Calculated properties

* perovskite-type SrZrO3 with 2 Ta on the Zr sublattice and 1 vacancy on the Sr sublattice per 8 formula units, lowest arrangement found, stress-free, space group P1, pseudocubic axes a ≤ b ≤ c: r2SCAN+rVV10 (remark: not checked against measurements) lattice constant a 4.057 Å, lattice constant b 4.064 Å, lattice constant c 4.077 Å, volume per formula unit 67.23 Å³, mean bond angle at the anions that join octahedra 159.5 degrees, largest deviation of a cell angle from 90° 0.2 degrees
* Ni2AuSn4 (space group R-3m): DFT-PBEsol lattice constant a 4.218 Å, lattice constant c 26.4773 Å; vs measured: a = 4.226 Å (diffraction)
* AlN in the flat-layer P6_3/mmc-type hexagonal structure (planarity imposed), with Li on 8.33% and Si on 16.7% of cation sites, stress-free, one quasi-random Al36Si8Li4N48 cell: DFT-PBEsol (remark: not checked against measurements) lattice constant a 3.288 Å, lattice constant c 4.093 Å
* sphalerite-type AlN with Be and Ge occupying 4.17% and 4.17% of the cation sublattice, respectively, stress-free, one quasi-random Al44Be2Ge2N48 cell: DFT-r2SCAN (remark: not checked against measurements) lattice constant a 4.360 Å
* planar-constrained hexagonal h-Zn0.67Mg0.33O doped with Ga on 4.17% of cation sites and charge-balanced by 2.08% cation vacancies, stress-free, one quasi-random Zn29Mg16Ga2O48 cell: r2SCAN+rVV10 (remark: not checked against measurements) lattice constant a 3.437 Å, lattice constant c 4.322 Å
* Al0.67Sc0.33N in the flat-layer P6_3/mmc-type hexagonal structure (planarity imposed), with Zn on 8.33% and Hf on 8.33% of cation sites, stress-free, one quasi-random Al24Sc16Hf4Zn4N48 cell: DFT-r2SCAN (remark: not checked against measurements) lattice constant a 3.482 Å, lattice constant c 4.381 Å
* rs-ZnO with 4.17% Y and 2.08% charge-compensating vacancies on the cation sites, stress-free, one quasi-random Zn45Y2O48 cell: DFT-r2SCAN (remark: not checked against measurements) lattice constant a 4.294 Å
* planar-constrained hexagonal h-BeO with 16.7% of the cations replaced by Mg, stress-free, one quasi-random Be40Mg8O48 cell: DFT-r2SCAN (remark: not checked against measurements) lattice constant a 2.797 Å, lattice constant c 5.005 Å
* Pca2₁ ZrO2 with La on 12.5% and W on 6.25% of the cation sites, stress-free, one quasi-random Zr26La4W2O64 cell: r2SCAN+rVV10 (remark: not checked against measurements) lattice constant a 5.349 Å, lattice constant b 5.141 Å, lattice constant c 5.156 Å
* rocksalt-structured AlN with 25% of its cation sites taken by Zn and 8.33% by Mo, stress-free, one quasi-random Al32Zn12Mo4N48 cell: DFT-PBEsol (remark: not checked against measurements) lattice constant a 4.150 Å
* rocksalt-structured GaN with 8.33% of its cation sites taken by Be and 8.33% by Hf, stress-free, one quasi-random Ga40Be4Hf4N48 cell: r2SCAN+rVV10 (remark: not checked against measurements) lattice constant a 4.246 Å
* AlN in the flat-layer P6_3/mmc-type hexagonal structure (planarity imposed), with Mg on 8.33% and V on 4.17% of cation sites, stress-free, one quasi-random Al42Mg4V2N48 cell: DFT-r2SCAN (remark: not checked against measurements) lattice constant a 3.315 Å, lattice constant c 4.163 Å
* sphalerite-type GaN with Li and Hf occupying 8.33% and 16.7% of the cation sublattice, respectively, stress-free, one quasi-random Ga36Hf8Li4N48 cell: DFT-r2SCAN (remark: not checked against measurements) lattice constant a 4.583 Å
* AlN in the flat-layer P6_3/mmc-type hexagonal structure (planarity imposed), with Zn on 16.7% and Hf on 16.7% of cation sites, clamped to the wurtzite phase's (0001) plane at +2% biaxial strain, one quasi-random Al32Zn8Hf8N48 cell: DFT-r2SCAN (remark: not checked against measurements) lattice constant a 3.283 Å, lattice constant c 4.512 Å
* CaO (space group Fm-3m): RPBE lattice constant a 4.886 Å
* halite-structure MgO with 1 Zr at Mg sites plus 1 Mg vacancy, 16 formula units per cell, lowest arrangement found, stress-free, space group I4/mmm, pseudocubic axes a ≤ b ≤ c: DFT (LDA) (remark: not checked against measurements) lattice constant a 4.190 Å, lattice constant b 4.190 Å, lattice constant c 4.223 Å, volume per formula unit 18.54 Å³
* perovskite (BaTiO3)_8 containing 2 Ba-site Ca and 2 Ti-site Zr, one quasi-random cell, stress-free, space group Cm, pseudocubic axes a ≤ b ≤ c: DFT (LDA) (remark: not checked against measurements) lattice constant a 3.945 Å, lattice constant b 3.945 Å, lattice constant c 4.055 Å, volume per formula unit 63.12 Å³, mean bond angle at the anions that join octahedra 169.7 degrees, largest deviation of a cell angle from 90° 0.2 degrees
* Pca2₁ Hf0.5Zr0.5O2 with Ba on 3.12% and W on 3.12% of the cation sites, stress-free, one quasi-random Hf15Zr15BaWO64 cell: DFT-HSE06 (remark: not checked against measurements) lattice constant a 5.294 Å, lattice constant b 5.070 Å, lattice constant c 5.102 Å
* calcium-doped wurtzite Zn0.67Mg0.33O (16.7% of cation sites), stress-free, one quasi-random Zn24Mg16Ca8O48 cell: DFT-HSE06 (remark: not checked against measurements) lattice constant a 3.352 Å, lattice constant c 5.200 Å
* layered hexagonal (held flat) AlN with B on 8.33% of the cation sites and La on 8.33% of the cation sites, stress-free, one quasi-random Al40B4La4N48 cell: DFT-r2SCAN (remark: not checked against measurements) lattice constant a 3.361 Å, lattice constant c 4.332 Å
* perovskite SrZrO3 with 2 Nd for Sr and 1 Sr vacancy in 8 formula units, lowest arrangement found, stress-free, space group Pm, pseudocubic axes a ≤ b ≤ c: DFT-PBEsol (remark: not checked against measurements) lattice constant a 4.052 Å, lattice constant b 4.072 Å, lattice constant c 4.085 Å, volume per formula unit 67.40 Å³, mean bond angle at the anions that join octahedra 153.3 degrees, largest deviation of a cell angle from 90° 0.9 degrees
* GaN in the flat-layer P6_3/mmc-type hexagonal structure (planarity imposed), with Zn on 8.33% and Sn on 8.33% of cation sites, stress-free, one quasi-random Ga40Zn4Sn4N48 cell: DFT-PBEsol (remark: not checked against measurements) lattice constant a 3.338 Å, lattice constant c 4.773 Å
* layered hexagonal (held flat) GaN with Sr on 4.17% of the cation sites and Si on 4.17% of the cation sites, stress-free, one quasi-random Ga44Sr2Si2N48 cell: DFT-r2SCAN (remark: not checked against measurements) lattice constant a 3.333 Å, lattice constant c 4.743 Å
* anatase TiO2 with 1 Ga for Ti and 1 Sb for Ti in 16 formula units, lowest arrangement found, stress-free, space group Pm, the ideal anatase cell's axes a ≤ b: DFT-PBEsol (remark: not checked against measurements) lattice constant a 3.775 Å, lattice constant b 3.787 Å, lattice constant c 9.615 Å, volume per formula unit 34.36 Å³